Simulation summary

We ran DFT (r2SCAN) on triclinic Zn₂Li₇F₁₁ (space group #1) and found that its theoretical band gap is 6.55 eV.
When hexagonal Mo₃CsSe₃ (space group #176) is calculated with DFT (r2SCAN), the theoretical band gap is 0.00 eV.
We ran r²SCAN+rVV10 on rhombohedral caesium cadmium triiodide (space group #166) and found that its theoretical band gap is 1.17 eV.
We ran r²SCAN+rVV10 on orthorhombic Pb₄AuRb₃ (space group #59) and found that its theoretical band gap is 0.47 eV.
We ran hybrid DFT (HSE06) on triclinic SnSi₃S₈ (space group #1) and found that its theoretical band gap is 3.67 eV.
When MnV4O5 (space group C2/m) is calculated with r²SCAN+U, the theoretical band gap is 1.61 eV.
We ran hybrid DFT (HSE06) on trigonal HfBaRb₂Si₂O₈ (space group #164) and found that its theoretical band gap is 5.86 eV.
Measurements on MoSeS (Janus 1H monolayer, P3m1) find an optical gap of 1.75 eV (monolayer, 77 K, photoluminescence). When 3R-MoSeS (space group R3m) is calculated with GW (G0W0@r²SCAN), the theoretical band gap is 1.26 eV.
We ran r²SCANh on orthorhombic Cu₂CsI₃ (space group #63) and found that its theoretical band gap is 3.12 eV.
We ran r²SCAN+U on orthorhombic Mo₃Ba₆O₁₁ (space group #71) and found that its theoretical band gap is 0.00 eV.
We ran hybrid DFT (HSE06) on NOI (space group Pmc21) and found that its theoretical band gap is 2.10 eV.
When cubic AlBeB (space group #216) is calculated with hybrid DFT (HSE06), the theoretical band gap is 0.24 eV.
We ran DFT (PBE) on triclinic V₂KSe₄ (space group #2) and found that its theoretical band gap is 0.19 eV.
When monoclinic AgCsP₂ (space group #12) is calculated with hybrid DFT (HSE06), the theoretical band gap is 0.69 eV.
Experimentally, Sr2Ta2O7 (Cmcm) has a band gap of 4.6 eV. We ran r²SCANh on orthorhombic strontium pyrotantalate (space group #63) and found that its theoretical band gap is 4.32 eV.
We ran hybrid DFT (HSE06) on tetragonal AgBI₄ (space group #82) and found that its theoretical band gap is 3.83 eV.
We ran DD-r²SCANH with spin-orbit coupling on hexagonal SrLiSb (space group #194) and found that its theoretical band gap is 1.51 eV.
We ran r²SCAN+U on monoclinic VP₂O₇ (space group #5) and found that its theoretical band gap is 1.07 eV.
When MnSnO4 (space group P2/c) is calculated with DFT (r2SCAN), the theoretical band gap is 1.85 eV.
We ran DFT (r2SCAN) on orthorhombic OsHfB (space group #62) and found that its theoretical band gap is 0.00 eV.
We ran DFT (PBE) on triclinic Hf₅Ca₂O₁₂ (space group #1) (spin polarization neglected) and found that its theoretical band gap is 4.55 eV.
When orthorhombic Cu₅SbS₄ (space group #36) is calculated with hybrid DFT (HSE06), the theoretical band gap is 1.16 eV.
We ran r²SCAN+U on orthorhombic CrMnCoO₄ (space group #74) and found that its theoretical band gap is 1.87 eV.
We ran DFT (r2SCAN) on BaMnO2 (space group Cmcm) and found that its theoretical band gap is 0.00 eV.